First-principles data

Within HSE06, the Ag-Au-In compound Ag2AuIn (R3m) (lattice parameters set to Ag2ZnIn values) is found to have a calculated energy gap of 0.0 eV.

Within GGA-PBEsol, B19 AuTi martensite is found to have a magnetic moment per atom of 0.3 μB per atom.

the Sr-Cd compound SrCd4 (I4/mmm) was studied in GGA-PBEsol (remark: without LO-TO splitting), where its highest phonon wavenumber at q = 0 (without LO–TO splitting) equals 153 cm^-1.

Within r²SCAN, Al2B3N5 (Imm2) is found to have a volume of 8 Å³ per atom.

the Sc-Rh compound ScRh5 (Cmmm) was studied in HSEsol, where its volume equals 14 Å³ per atom.

Within MS-PBEl, Mn3Si (Pm-3n) is found to have a magnetic moment per atom of 0.5 μB per atom.

AgAlS2 (silver aluminum sulfide) (P3m1) was studied in GGA-PBEsol, where its calculated energy gap equals 1.8 eV. Experiment gives AgAlS2 (I-42d) a band gap of 3.19 eV (the energy of the direct band-edge exciton, at 300 K, by thermoreflectance spectroscopy, on a single crystal).

Within HSE06+BSE, Cs2LiInF6 (P-3m1) is found to have a binding energy E_bind of the lowest momentum-direct exciton of 2.490 eV, a lowest optically allowed excitonic transition energy of 5.685 eV and a n(589 nm) with excitonic effects of 1.546.

SrFe2O6 (strontium iron oxide) (P-31m) was studied in r²SCAN (remark: not the ground state), where its mass per unit volume equals 4.422 g cm⁻³, its avg. NN distance rNN equals 1.909 Å, its lattice parameter a equals 4.862 Å, its unit-cell parameter c equals 5.417 Å and its average distance between Fe and its 6 nearest neighbours equals 1.835 Å.

HfSc3Ta4Ga4 (I4mm) was studied in optB88-vdW, where its N(E) within ~0.4 eV of EF equals 0.753 states/eV per atom.

the Ba-Al compound Ba2Al (I4/mmm) was studied in vdW-DF2, where its volume equals 47 Å³ per atom.

Pb5ZnSe6 (C2/m) (on the lattice of Pb5CdSe6) was studied in HSE06, where its calculated direct gap Eg,dir equals 1.381 eV.

Within GW (G0W0 from HSE06), BrCl5CsLiTe (P1) is found to have a calculated energy gap of 5.1 eV.

Within HSE06, Pb2S2Te3Zn3 (R3m) is found to have a ΔHf of -0.5 eV per atom.

Within HSE06, Sr2CoAuP2 (strontium cobalt gold phosphide) (P-6m2) (remark: doubtful: the run may have ended in a false, metastable or unconverged electronic or spin state) is found to have a minimum optical phonon frequency ω_min at the Γ point (imaginary modes negative) of -482.0 cm^-1.

Sr2Se3 (strontium selenide) (I41md) (pressure: 1 GPa) was studied in GGA-PBEsol, where its volume equals 26 Å³ per atom.

Y2Pt3PdZn2 (P3m1) was studied in PET-OMAD-S (machine-learned potential), where its ΔHf equals -0.9 eV per atom.

ordered HgSn0.5Si0.5As2 (I-4) was studied in r²SCAN (remark: without LO-TO splitting), where its highest phonon wavenumber at q = 0 (without LO–TO splitting) equals 362 cm^-1.

B2 CoAl (Pm-3m) was studied in LDA, where its volume equals 11 Å³ per atom.

BaCuInSi2 (barium copper indium silicide) (I-4m2) was studied in MS-B86bl, where its ΔHf equals -0.2 eV per atom.

Within HSE06, Zn2SnSiAs4 (I-4) is found to have a calculated energy gap of 1.4 eV.

Within r²SCAN, the Nb-W-Ta compound Nb2W3Ta4 (P-3m1) is found to have a ΔHf of -0.1 eV per atom.

CaInLiS3 (C2/m) was studied in WC (remark: doubtful: it includes the strain energy of another functional's geometry), where its ΔHf equals -1.4 eV per atom.

Within GGA-PBEsol, CSiZr2 (Pmc21) is found to have a volume of 14 Å³ per atom.

Within PET-MAD-S 1.6+D3(BJ) (machine-learned potential), ordered Mg0.75Zn0.25O (R-3m) (-0.8% uniaxial deformation along [1-100]) is found to have a volume of 9 Å³ per atom.

Within GGA-PBEsol, ordered NbW0.5Mo0.5 (Cmm2) is found to have an intrinsic resistivity at 300 K of 7 μΩ·cm.

zinc-blende GaN (F-43m) was studied in HSE06, where its calculated energy gap equals 3.1 eV. Measurements on it find a band gap of 3.23 eV (zincblende, 298 K).

ordered Hg0.5Cd0.5Se0.75Te0.25 (Pm) (biaxially strained by +1.5% in the (100) plane) was studied in LDA, where its E_strain equals 3.470 meV atom⁻¹ and its ⟨σ∥⟩ (tension positive) equals 1.252 GPa.

the Ti-Ni-Pd compound Ti4NiPd (P4/mmm) was studied in HSE06, where its N(E) within ~0.4 eV of EF equals 0.556 states/eV per atom.

Within HSE06, CdSn3Se4 (cadmium tin selenide) (Pm-3m) is found to have a calculated energy gap of 0.0 eV.

Li2ThSnSe4 (lithium thorium tin selenide) (P2/m) (biaxially strained by -3% in the (001) plane) was studied in GGA-PBEsol (remark: without LO-TO splitting), where its highest phonon wavenumber at q = 0 (without LO–TO splitting) equals 259 cm^-1.

Within r²SCAN, KSe4TeTl (Cm) (biaxially strained by +1.6% in the (001) plane) is found to have a volume of 31 Å³ per atom.